Calculated properties

When tetragonal InGa2As3 (I-4m2, #119) (under biaxial strain of -1.2% in the (001) plane) is calculated with PET-OMAD-S (machine-learned potential), the minimum optical phonon frequency ω_min at the Γ point (imaginary modes negative) is 51.21 cm^-1.

We ran DFT-PBE on orthorhombic Mo3Ru5 (Pmm2, #25) (under biaxial strain of -3% in the (001) plane) and found that its volume per atom is 14.0 A^3/atom.

We ran DFT-PBEsol on YSc2AlN4 (P2/m) and found that its theoretical energy band gap is 0.16 eV.

We ran DFT-PBE on orthorhombic BaSrTi2O6 (Amm2, #38) (under biaxial strain of +1.5% in the (001) plane) (remark: doubtful) and found that its hole eff. mass (directional harmonic avg.) is 1.183 m₀.

We ran optB88-vdW on CoNi2Pd (P2/m) (remark: doubtful: it includes the strain energy of another functional's geometry) and found that its formation energy is 0.09 eV atom⁻¹.

We ran DFT-PBE on trigonal NbSiC2 (P3m1, #156) and found that its density of states within about 0.4 eV of the Fermi energy is 0.284 states/eV per atom.

When rhombohedral La5YO9 (R3, #146) is calculated with WC, the theoretical minimum direct energy gap is 3.942 eV.

When tetragonal BaFe2PAs (I4mm, #107) (uniaxial strain ∥ [110]: +2.4%) is calculated with DFT-PBEsol, the theoretical energy band gap is 0.00 eV.

When a two-dimensional crystal of Bi2Te3 (isotropic in-plane strain of -0.5%) is calculated with PBE0@PBE, the theoretical energy band gap is 2.08 eV.

We ran PET-OMat-S (machine-learned potential) on trigonal Al3B5P8 (P3m1, #156) (remark: doubtful: it includes the strain energy of another functional's geometry) and found that its formation energy is 0.03 eV atom⁻¹.

We ran r2SCAN+rVV10 on Ge5As3 (Pm-3m) and found that its density of states within about 0.2 eV of the Fermi energy is 0.517 states/eV per atom.

We ran DFT-PBEsol on orthorhombic Ca5ZnO6 (Amm2, #38) and found that its theoretical energy band gap is 2.05 eV.

When trigonal Cd3HgZn2S6 (P3m1, #156) is calculated with optB88-vdW, the m_e* is 0.11 m₀.

When rhombohedral HfZr3N4 (R-3m, #166) is calculated with PET-OMat-S (machine-learned potential) (remark: without LO-TO splitting), the highest-frequency Γ mode without LO–TO splitting is 511 cm^-1.

We ran DFT-PBEsol on monoclinic BiSb (P2/c, #13) (under biaxial strain of +0.5% in the (001) plane) and found that its unit-cell parameter a is 4.573 angstrom, its lattice constant b is 8.913 angstrom, its cell parameter along the c axis is 7.674 angstrom, its crystallographic density D_x is 8.406 g/cm3, its average nearest-neighbor distance ⟨d_NN⟩ is 2.968 angstrom and its shortest center-to-vertex distance in the Sb coordination polyhedron is 2.930 angstrom. When unstrained BiSb (R-3m) is measured, the density is 8.392 g/cm³ (284.15 K, specific gravity of Bi-Sb alloy).

We ran DFT-PBEsol on tetragonal NbP (I4_1md, #109) and found that its single-crystal elastic constant C44 is 111.8 GPa, its polycrystalline Poisson's ratio ν (Hill average) is 0.261, its polycrystalline longitudinal sound velocity is 7.349 km s⁻¹, its transverse sound velocity v_t of the polycrystalline aggregate is 4.179 km s⁻¹ and its Debye temperature Θ_D from the average sound velocity is 554.3 K. In experiments on NbP (I41md), the C44 is 109 GPa (tetragonal non-centrosymmetric, single crystal, 77 K, ultrasound pulse-echo).